With AM05, we obtain for Mg₂Si₂GeO₈ (C2) a calculated E_g^dir of 4.457 eV.
Calculations on ZnAl2ZrN4 (Pm) with HSE yield a calculated E_g^dir of 3.736 eV.
Calculations on ordered Hf₀.₂₅Zr₀.₂₅Ti₀.₅S₂ (P3m1) with HSE06+D3(BJ) yield a calculated E_g^dir of 1.234 eV.
Calculations on AgGaS2 (P3m1) with LDA yield a calculated E_g^dir of 0.987 eV. In experiments on AgGaS2 (I-42d), the band gap is 2.73 eV (direct).
With HSE, we obtain for AgIn₅Se₈ (P-42m) a calculated E_g^dir of 1.319 eV. In experiments on it, the band gap is 1.1 eV (polycrystal, UV-vis absorption edge).
Calculations on YInSe₃ (R3m) with HLE16 yield a calculated E_g^dir of 1.131 eV.
Calculations on RaSr₂Se₃ (P-3m1) (+1% biaxial strain in the (11-20) plane) with GGA-PBEsol yield a calculated E_g^dir of 2.359 eV.
Calculations on wurtzite beryllium telluride (+2.4% biaxial strain in the (0001) plane) with N12-SX yield a calculated E_g^dir of 3.170 eV. In the lab, unstrained BeTe (F-43m) shows a smallest direct gap of 4.2 eV.
Calculations on CaPdO₃ (P6₃mc) (on the lattice of BaPdO3) with HSE yield a calculated E_g^dir of 3.633 eV.
With HSE12s, we obtain for CaAg2Se2 (I4/mmm) a calculated E_g^dir of 1.350 eV and a median photon energy hν for optical transitions of 4.257 eV.
Calculations on ordered GaAs₀.₅Sb₀.₅ (Pmm2) with r2SCAN+rVV10 (remark: doubtful: the gap is so narrow that the bands may be crossed or inverted) yield a calculated E_g^dir of 0.133 eV. In the lab, GaAs0.5Sb0.5 (alloy, F-43m) shows a band gap of 0.81 eV.
With r²SCAN, we obtain for copper(I) tetracyanoborate (CuBC₄N₄) (P-43m) (-1.5% uniaxial strain along [001]) a calculated E_g^dir of 3.579 eV.